First-principles data

At the HSE level, HfPd<sub>3</sub>Cs<sub>2</sub>Te<sub>6</sub> [#166] shows a mean atomic volume of 34.5 Å^3/atom. At the r²SCAN level, β-Ge3N4 [P63/m] shows a mean atomic volume of 12.3 Å^3/atom. At the r2SCAN+rVV10 level, Cs<sub>2</sub>GeICl<sub>3</sub> [#62] shows a mean atomic volume of 37.2 Å^3/atom. At the r2SCAN+rVV10 level, In<sub>2</sub>Nb<sub>5</sub>Zr [#115] shows a mean atomic volume of 19.1 Å^3/atom. According to r2SCAN+U, W<sub>18</sub>TiO<sub>38</sub> [#12] has a mean atomic volume of 11.6 Å^3/atom. At the r²SCAN level, Be<sub>4</sub>Ba<sub>3</sub>Si<sub>4</sub>B<sub>4</sub>O<sub>21</sub> [#4] shows a mean atomic volume of 10.3 Å^3/atom. According to r²SCAN, Ra2PbTiO6 [P63/mmc] has a mean atomic volume of 15.2 Å^3/atom. At the r²SCAN level, La6NiIn2 [Fm-3m] shows a mean atomic volume of 32.0 Å^3/atom. According to r²SCAN, NaSrS [P4/nmm] has a mean atomic volume of 31.7 Å^3/atom. At the r2SCAN+rVV10 level, Ca<sub>3</sub>SrSb<sub>4</sub>S<sub>8</sub>F<sub>4</sub> [#1] shows a mean atomic volume of 21.2 Å^3/atom. According to r²SCAN, YSr<sub>3</sub>O<sub>4</sub> [#221] has a mean atomic volume of 16.1 Å^3/atom. According to r²SCAN, zinc blende boron arsenide has a mean atomic volume of 13.7 Å^3/atom. As measured, it has a volume of 13.63 Å³/atom (diffraction). At the r2SCAN+rVV10 level, HgCd3Se4 [P-4m2] shows a mean atomic volume of 28.6 Å^3/atom. At the r2SCAN+U level, bismuth iron garnet [#161] shows a mean atomic volume of 11.9 Å^3/atom. According to r²SCAN, Lu<sub>2</sub>O<sub>4</sub> [#164] has a mean atomic volume of 12.8 Å^3/atom. At the r2SCANh level, LaBiAl2O6 [R3] shows a mean atomic volume of 10.9 Å^3/atom. At the r²SCAN level, Li<sub>2</sub>BC [#187] shows a mean atomic volume of 10.0 Å^3/atom. At the r2SCAN+U level, MoWO<sub>6</sub> [#14] shows a mean atomic volume of 13.4 Å^3/atom. According to r²SCAN, ZrHfON<sub>2</sub> [#73] has a mean atomic volume of 12.8 Å^3/atom. According to r²SCAN, WTi<sub>3</sub>N<sub>4</sub> [#221] has a mean atomic volume of 9.6 Å^3/atom. According to r2SCAN+rVV10, Sc2PoS2 [Immm] has a mean atomic volume of 25.6 Å^3/atom. According to r2SCAN+rVV10, WLiN<sub>2</sub> [#194] has a mean atomic volume of 9.5 Å^3/atom. According to r2SCAN+rVV10, In<sub>2</sub>HgTe<sub>4</sub> [#146] has a mean atomic volume of 37.5 Å^3/atom. When In2HgTe4 (I-4) is measured, the volume is 33.81 Å³/atom (diffraction). According to r²SCAN, Ir<sub>3</sub>Rh<sub>6</sub>La<sub>3</sub>SiB<sub>5</sub> [#189] has a mean atomic volume of 14.3 Å^3/atom.